Crystal & Space group & Theory & V/N [Å^3/atom] & experimental value \\
\hline
PdBi2 & Pnnm & r²SCAN & 26.7 & PdBi2 (I4/mmm): volume 24.46 Å³/atom (diffraction) \\
V₂Gd₂O₂Se₃ & C2/m, No. 12 & r²SCAN & 18.3 & - \\